cubic FePt (Pm-3m) by r2SCAN (remark: not the ground state) => formation energy per atom -0.18 eV per atom; vs experimental value: FePt (P4/mmm): formation enthalpy = -46 kJ/mol (high-temperature direct synthesis calorimetry)
monoclinic GeC3O8 (C2) by r2SCAN => mh* (harmonic average over directions) 2.095 mₑ
cubic PdCd3 (Pm-3m) by PET-OMat-S (machine-learned potential) => mean atomic volume 19.3 Å³ per atom
orthorhombic Mg3ZnF8 (Pmmm) by SevenNet-l3i5+D3(BJ) (machine-learned potential) => mean atomic volume 11.3 Å³ per atom
tetragonal MnZnTe2 (P-4m2) by LDA (remark: not the ground state) => formation energy per atom 0.02 eV per atom
cubic perovskite BaZrO3, started as Pm-3m by PBE => mean atomic volume 15.2 Å³ per atom; vs experimental value: volume = 14.73 Å³/atom (diffraction)
trigonal Al3NAsSb (P3m1), on the lattice of Ga3NAsSb by HSE03 => calculated Eg 0.00 eV
trigonal LaScO3 (P3m1) by SCAN => mh* (harmonic average over directions) 1.950 mₑ